## Sc2AlGa3N6 [Cm, #8], pressure: 6 GPa
PET-OMAD-S (machine-learned potential) results
mean atomic volume: 10 Å^3/atom

## NiVAs2 [Pmn2_1, #31]
MACE-MPA-0 (machine-learned potential) results
mean atomic volume: 15 Å^3/atom

## B5N4P [R3m, #160], (0001) biaxial strain, ε = -3%
GFN1-xTB (tight binding) results
mean atomic volume: 7 Å^3/atom

## high quartz (SiO2), pressure: 6 GPa
CHGNet 0.3.0+D3(BJ) (machine-learned potential) results
mean atomic volume: 13 Å^3/atom
expt.: SiO2 (P6222) at ambient pressure: volume 13.23 Å³/atom (diffraction)